K2CuIn3Se6 (C2/c), on the r2SCAN+rVV10 structure by B3LYP => calculated direct band gap 2.12 eV
OsAl2 (I4/mmm) by r2SCAN meta-GGA => calculated bandgap energy 0.46 eV
LiCrGe2O6 pyroxene by rev-vdW-DF2 => Cr spin moment 2.30 μB [observed: ordered moment = 2.33 μB (monoclinic pyroxene, low-temperature, powder, for Cr, neutron diffraction)]
LaOBr (lanthanum oxide bromide) (P4/nmm), on the r2SCAN structure by CAM-B3LYP => calculated bandgap energy 8.38 eV [observed: band gap = 5.35 eV (powder, diffuse reflectance)]
AlB2-type VB2 (P6/mmm), on the r2SCAN structure by RPA => formation energy from the elements -0.72 eV/atom [observed: formation enthalpy = -203.7 kJ/mol (298 K, phase equilibria)]
defect chalcopyrite HgIn2Te4 by RPBE => length of lattice vector a 6.572 angstrom, c-axis lattice parameter 12.926 angstrom [observed: a = 6.186, c = 12.37 Å (defect chalcopyrite, 298 K, structure assignment uncertain)]
Gd(NO3)(OH)2 (P2_1) by optB88-vdW => formation energy from the elements -1.63 eV/atom
Na2In2SiS6 (Cc) by B3LYP => formation energy from the elements -1.02 eV/atom
chalcopyrite zinc tin diphosphide (I-42d) by revPBE => ε_∞ 12.4 [observed: electronic permittivity = 8.08 (chalcopyrite, 300 K)]
RbPSe6 (Pca2_1) by r2SCAN0 => V/N 30.6 Å^3/atom [observed: volume = 28.92 Å³/atom (293 K, diffraction)]
Mn4Nb2O9 (P-3c1) by RPBE (remark: of the electrons alone, at long wavelengths) => refractive index 2.59, Δn 0.142
Ba4B11O20F (Cmc21) by rVV10 => length of lattice vector a 18.953 angstrom, unit-cell parameter b 10.753 angstrom, c-axis lattice parameter 8.666 angstrom [observed: a = 18.811, b = 10.715, c = 8.603 Å (296 K, diffraction, on the paper's own axes)]